Benchmark for C4H13GaN2 (P-1)

Volume. In the lab it is 9.65 Å³/atom (213 K, diffraction). Calculations give 8.308 Å³/atom with rVV10, 8.228 Å³/atom with r²SCAN+rVV10 and 8.405 Å³/atom with HSE06+D3.